Simulation summary

Mo3S6Se2Ta in Pm, monoclinic, As_S defect (site 1 of 6), 8.33% As-doped by GFN1-xTB (tight binding) → density of states within about 0.4 eV of the Fermi level 0.313 states/eV per atom
AgInTe2 in Fdd2, orthorhombic by DFT (PBE) (remark: doubtful: the gap is so narrow that the bands may be crossed or inverted) → computed band gap 0.05 eV [measured: AgInTe2 (I-42d): band gap 0.96 eV]
CuLaOSe in P4/nmm, tetragonal, (100) surface, thickness t = 8.0 Å by DFT (PBEsol) → computed band gap 1.40 eV [measured: bulk CuLaOSe (ZrCuSiAs type, P4/nmm): band gap 2.8 eV]
HfN2Zr in P-6m2, hexagonal, C_N defect (next to 6 Hf), 5.56% C-doped by DFT (PBE) → lattice constant a 3.175 Å, lattice constant c 16.43 Å, mean distance from the doped site to its 6 nearest neighbours 2.275 Å, change in volume per atom 0.395 %
Mo3NbS7Se in P3m1, trigonal, neutral V_Mo defect (site 1 of 3), pure-element reservoirs, 36-atom supercell by MACE-MPA-0 (machine-learned potential) (remark: doubtful: it includes the strain energy of another functional's geometry) → defect formation energy 4.23 eV
Co2Rh2Ru in I4/mmm, tetragonal by PET-OMat-S (machine-learned potential) → shear modulus (Hill average) 131.9 GPa, Young's modulus (Hill average) 323.2 GPa, elastic constant C11 399.8 GPa, elastic constant C12 62.03 GPa, elastic constant C13 137.6 GPa, elastic constant C33 293.9 GPa
W3Mo4 in C2/m by DFT (PBE) → lattice constant a 9.510 Å, lattice constant b 4.481 Å, lattice constant c 5.256 Å, density 13.94 g/cm³, mean distance to the nearest neighbour 2.740 Å, β of the conventional cell 95.81 °
CHfNTi in R3m, rhombohedral, neutral N_C defect, pure-element reservoirs, 28-atom supercell by r2SCAN meta-GGA → defect formation energy -1.78 eV
Cu2HfSc in P4/mmm, tetragonal, (110) surface, thickness t = 11.3 Å by DFT (PBEsol) → density of states within about 0.2 eV of the Fermi level 1.107 states/eV per atom
beta-N4Si3, Bi_Si defect, 1 in every 12 substituted by DFT-LDA (remark: doubtful) → net spin moment of the cell 0.500 μB, largest spin moment on one atom 0.075 μB
L1₂-ordered AgPt3 by DFT (PBE) → density of states within about 0.4 eV of the Fermi level 0.858 states/eV per atom, shear modulus (Hill average) 61.37 GPa, Young's modulus (Hill average) 167.2 GPa, Poisson's ratio (Hill average) 0.363, longitudinal speed of sound in a polycrystal 3.969 km/s, transverse speed of sound in a polycrystal 1.843 km/s
epsilon-InSe in P-6m2, hexagonal, ultrathin sheet, 2 layers thick by HSE06@PBE → computed band gap 1.68 eV [measured: InSe (P-6m2): optical gap 1.9 eV (film, 2 layers, 300 K, photoluminescence)]
orthorhombic B4Fe, (010) surface, thickness t = 10.5 Å by DFT (PBE) (remark: doubtful: it includes the strain energy of another functional's geometry) → surface energy 3.44 J/m²
SbSn in P4/mmm, tetragonal, (100) surface, thickness t = 18.6 Å by DFT-LDA (remark: doubtful) → density of states within about 0.2 eV of the Fermi level 0.663 states/eV per atom
BiBr4I2In in P1, triclinic, ultrathin sheet, 2 layers thick by DFT-LDA → computed smallest direct gap 2.035 eV
PdPtSi2 in Pmc2_1, orthorhombic by revPBE → computed band gap 0.00 eV
TiGeO4 in Cmmm by r2SCAN meta-GGA → lattice constant a 6.388 Å, lattice constant b 6.425 Å, lattice constant c 2.902 Å
O2Si, thin (001)-oriented layer, thickness ~9 Å, Se replacing the outermost O atoms by HSEsol → computed band gap 3.50 eV
MnTe in Cmc2_1, orthorhombic by DFT-LDA → largest spin moment on one atom 4.474 μB [measured: MnTe (hexagonal NiAs type, P63/mmc): ordered moment 4.8 μB (for Mn, neutron diffraction)]
hexagonal CdS, neutral V_S defect, simulation box of 36 atoms by HSE06@PBE → computed widest gap near the Fermi level 2.715 eV, computed gap between filled and empty levels 2.715 eV [measured: undoped CdS (wurtzite, P63mc): band gap 2.5 eV (bulk)]
Ge5N8Si in I-4, tetragonal, neutral V_Ge defect (site 2 of 2), simulation box of 28 atoms by DFT (PBEsol) → mean outward shift of the defect site's first shell of neighbours -0.037 Å, largest shift of a host atom 0.077 Å
ZrO2 in P42/nmc, P substituting for O, 1 in 16 by r2SCAN meta-GGA → lattice constant c 5.364 Å, mean distance from the doped site to its 2 nearest neighbours 2.391 Å, change in volume per atom 8.537 %
ScTi3N4 in Pm-3m by rSCAN (remark: doubtful: it includes the strain energy of another functional's geometry) → energy of formation -2.01 eV per atom
β-N4Sn3 by DFT (PBE) → lattice constant a 8.939 Å, lattice constant c 3.472 Å, density 5.698 g/cm³, mean distance to the nearest neighbour 2.052 Å, shortest distance between two atoms 2.048 Å [measured: N4Sn3 (γ, spinel, Fd-3m): density 7.42 g/cm³]